Simulation summary

formula & symmetry & system & method & V/N [Å³/atom] & experiment \\
\hline
Au2Sn3Pb & P-4m2 & - & r2SCAN & 26.1 & - \\
ordered Sr5N2Se0.5S1.5 & P1, triclinic & -2% equibiaxial strain in (010) & HSE06 & 24.7 & - \\
Al5NPAs3 & Imm2, orthorhombic & - & HSE06 & 19.1 & - \\
hexagonal LiO & P63/mmc & started as P63/mmc & r2SCAN & 7.9 & volume = 8.47 Å³/atom (diffraction) \\